Formula; Symmetry; System; Method; Remark; Result; measured
Ba2LaNbO6; P21/c; -; r2SCAN; -; total magnetic moment per atom 0.00 μB/atom; -
monoclinic Sr3H2(BH4)2F2; C2/m, No. 12; -; r²SCANh; -; "computed direct gap Eg^dir 4.26 eV; crystal density 2.96 g cm⁻³"; -
rhombohedral KLuO2; R-3m, No. 166; -; HSE06; -; computed direct gap Eg^dir 5.45 eV; -
Ga35In1N36 containing the Ba–S defect complex; -; -; VASP (HSE06 on PBE+U geometries); -; "level position in the gap, Et − E_VBM 1.278 eV; photoluminescence (PL) transition energy 1.38 eV; radiative electron-capture coefficient Cn 0.290 10⁻¹³ cm³/s"; -
monoclinic BaPb2O5; C2/c, No. 15; -; r²SCAN+rVV10; -; total magnetic moment per atom 0.00 μB/atom; -
trigonal Cs3Sb2Cl9; P-3m1, No. 164; -; r²SCAN+rVV10; -; average volume per atom 32.1 Å3/atom; Cs3Sb2Cl9 (P321): volume 33.68 Å³/atom (diffraction)
trigonal ZnSnCl6; P312, No. 149; start: r²SCAN; GW (G₀W₀@r²SCAN); -; computed bandgap 3.49 eV; -
orthorhombic Th4Rh4PbSn; Pmmm, No. 47; -; r2SCAN; -; E_f -0.91 eV/atom; -
tetragonal Cs3CaSnCl7; I4mm, No. 107; (110) facet; r²SCAN+rVV10; -; surface energy σ 0.21 J m-2; -
SnS grown at 300 °C with anion share 0.85, incorporating 10% SnSe and 10^17.8 sodium atoms per cm³; -; -; HSE (33% exact exchange) defect energies in mass action; -; "log10 of the hole concentration in cm⁻³ 18.04; supersaturation Δμ -0.256 eV"; -
Al3Sc (L12) at Sc richness 0.2; -; -; VASP (PBEsol); -; "{100} area fraction 31.6 %; fractional area of the dominant facet family 34.5 %; mean electron work function 4.23 eV; mean surface stress ⟨f⟩ 1.69 N/m"; -
Si:Ga ([Ga] = 10^20.37 cm⁻³) grown at 900 °C; -; -; VASP (PBEsol with hybrid band edges); -; "log10 of the hole concentration in cm⁻³ 20.35; log10 concentration at the solubility limit (at./cm³) 19.47; supersaturation Δμ 0.437 eV"; -
orthorhombic LaIrSi2; Cmcm, No. 63; (131) facet; r2SCAN; -; surface energy σ 1.33 J m-2; -
orthorhombic KNaS; Pnma, No. 62; -; r²SCAN+U, at the ground state's structure; -; estimated 5d level depth (EC − E_5d) of divalent europium 0.10 eV; -
InSI; P21/c; -; r²SCAN+rVV10; -; "crystal density 4.74 g cm⁻³; energy above the convex hull of competing phases 25 meV per atom; atomization energy per atom 3.07 eV/atom"; InSI (tetragonal): density 4.11 g/cm³ (experimental density, not X-ray)
ZnTe doped with phosphorus (10^20.3 cm⁻³) and beryllium (10^20.5 cm⁻³) at a growth temperature of 1000 °C and an anion share of 0.4; -; -; VASP (PBEsol with hybrid band edges); -; "log10 of the hole concentration in cm⁻³ 20.18; base-10 logarithm of the compensating charge per cubic centimeter 19.6; supersaturation Δμ 0.534 eV"; -
500 °C-annealed WS2 with a MoS2 content of 10% and niobium doping of 10^20.55 cm⁻³ (growth conditions: 800 °C, anion share 1, 10^−2 bar hydrogen); -; -; VASP (PBEsol); "hydrogen from H2 or its compound with the anion, whichever gives it the lower chemical potential; in holes, at the solubility limit"; log₁₀ of the upper limit on doping in cm⁻³ 20.67; -
diamond (C) containing 10^20.38 B atoms/cm³, synthesized in 10^−3 bar of hydrogen at 1700 °C and subsequently heat-treated at 575 °C; -; -; VASP (PBEsol with hybrid band edges); hydrogen from H2 or its compound with the anion, whichever gives it the lower chemical potential; "log10 of the hole concentration in cm⁻³ 19.12; log10 concentration at the solubility limit (at./cm³) 19.76; supersaturation Δμ 0.472 eV"; -
Al38Ga8In2N48:Ge at a strain of +0.6%; -; -; VASP (PBEsol, Makov-Payne); -; "depth of the (+/−) charge transition level -0.187 eV; effective correlation energy U_eff 0.471 eV; optical ionization energy E_opt 1.31 eV"; -
475 °C-annealed GaAs with a GaP content of 35% and magnesium doping of 10^18.8 cm⁻³ (growth conditions: 1000 °C, anion share 0.75, 10^−1 bar hydrogen); -; -; HSE (33% exact exchange) with charged-cell correction; -; acceptor energy level 0.0273 eV; -
orthorhombic YAlO3; Pnma, No. 62; -; G₀W₀@r²SCAN, before the exciton; -; computed G0W0 band gap without excitonic effects 8.37 eV; -
monoclinic SbO(AsO4); C2/c, No. 15; (110) facet; HSE06, with the vacuum from r²SCAN+rVV10; -; "HSE06 ionization potential 11.63 eV; electron affinity χ calculated with HSE06 7.54 eV"; -
cubic CdSc2O4; Fd-3m, No. 227; -; r²SCAN, of the electrons alone, at long wavelengths; -; "real part of the refractive index 2.049; n_max − n_min 0.000"; -
KZrRh5As2; P4/mmm; (001) surface; PBE; -; surface energy σ 0.32 J m-2; -
cubic Sr4P6N12S; I-43m, No. 217; -; r2SCAN; -; computed direct gap Eg^dir 4.09 eV; -
trigonal EuGaSiH; P3m1, No. 156; -; r2SCAN; the magnetic order is undecided; total magnetic moment per atom 1.75 μB/atom; -
orthorhombic Ho2RuPt; Immm, No. 71; (010) facet; RPBE; on (010), nearest to Ru; "RPBE energy barrier for dissociative chemisorption of N2(g) 0.54 eV; dissociation barrier of adsorbed N2 (RPBE) 1.53 eV; ETS for N2 dissociation in RPBE 0.54 eV; RPBE energy of N2 fragments coadsorbed on neighboring sites -0.76 eV"; -
CdTe doped with phosphorus (10^17.5 cm⁻³) and indium (10^16.3 cm⁻³) at a growth temperature of 900 °C and an anion share of 0.3; -; -; VASP (PBEsol with hybrid band edges); -; "log10 of the hole concentration in cm⁻³ 17.30; log10 concentration at the solubility limit (at./cm³) 18.63; supersaturation Δμ -0.458 eV"; -
orthorhombic MgZr2N3; Immm, No. 71; -; r2SCAN; -; "shear modulus G 162 GPa; E-modulus 392 GPa"; -
tetragonal Ho3NiBi3; I-4m2, No. 119; -; r2SCAN; -; E_f -0.92 eV/atom; -
orthorhombic AlTaO4; Cmmm, No. 65; -; HSE06; -; computed bandgap 3.49 eV; -
Cu3Au-type Nb3Si; -; (111) facet; r2SCAN; -; electron work function 4.63 eV; -